Calculated properties

zinc-blende GaAs [F-43m], (110)-oriented surface, 16.3 Å film by LDA → valence band maximum below the vacuum level 5.06 eV; vs measured: ionisation energy = 5.5 eV (zinc blende, single crystal, (110) face, cleaved in UHV)
orthorhombic ordered Zr0.25Hf0.75O2 [Cmmm], (100)-oriented surface, 6.8 Å film by PBEsol → valence band maximum below the vacuum level 7.47 eV
monoclinic ScCu2InO4 [C2/m], (010)-oriented surface, 6.5 Å film by HSEsol → valence band maximum below the vacuum level 5.42 eV
rhombohedral Bi2Te2Se [R-3m], 2D form, 3 layers by PBE+D3(BJ) → valence band maximum below the vacuum level 4.99 eV
SnPtTeSSe2, neutral Sn_Te in a sheet, 36-atom cell by PBEsol (remark: doubtful) → valence band maximum below the vacuum level 4.98 eV
alpha-SnSe [Pnma], sheet, 2 layers by r2SCAN+rVV10 → valence band maximum below the vacuum level 4.55 eV; vs measured: SnSe (orthorhombic (GeS-type, Pnma)): ionisation energy = 4.92 eV ((100) face, XPS secondary cut-off)
wurtzite InSb [P63mc], (10-10) surface, 16.2 Å film by HSE06 → valence band maximum below the vacuum level 4.87 eV; vs measured: InSb (F-43m): ionisation energy = 4.8 eV (sum of gap and electron affinity)
Ga5P2As2Sb [R3m], (11-20) surface, 8.1 Å film by PBE → valence band maximum below the vacuum level 4.95 eV